DFT results

ordered Ge0.75Si0.25 (P3m1, no. 156), under biaxial strain of -1.5% in the (0001) plane
functional: GFN1-xTB (tight binding)
strain energy Es: 5.316 meV atom⁻¹
mean biaxial stress (tension positive): -2.460 GPa

YSc2GaN4 (I4/mmm, no. 139)
functional: MACE-MPA-0 (machine-learned potential)
formation enthalpy: -1.3 eV per atom

GaAl2 (P-3m1, no. 164)
functional: DFT-PBEsol
volume per atom: 17 A^3/atom

Ba2YNbO6 (Fm-3m)
functional: DFT (LDA)
computed electronic band gap: 3.0 eV
experimental value: band gap 3.8 eV (powder, diffuse reflectance)

ZrNb2CN2 (Immm, no. 71), same cell size and shape as TaNb2CN2
functional: DFT-PBE
average nearest-neighbor distance: 2.191 angstrom
average Zr-site bond length (6 nearest neighbors): 2.237 angstrom

wurtzite MgO (P63mc), +4.5% shear strain between [11-20] and [1-100]
functional: HSE06@PBE
computed min. direct gap: 5.064 eV
experimental value: unstrained MgO (Fm-3m): band gap 7.8 eV

ordered W0.5Mo0.5Se2, 2D sheet, +2.25% uniaxial strain along the shortest lattice vector
functional: DFT-PBEsol
reciprocal of the direction-averaged inverse hole effective mass: 0.515 m₀
strain energy Es: 5.302 meV atom⁻¹
2D uniaxial stress σ (positive in tension): 2.401 N/m

Nb2O2F3 (C2/c, no. 15), under biaxial strain of +3% in the (001) plane
functional: PET-MAD-S 1.6 (machine-learned potential)
strain energy Es: 10.09 meV atom⁻¹
mean biaxial stress (tension positive): 4.333 GPa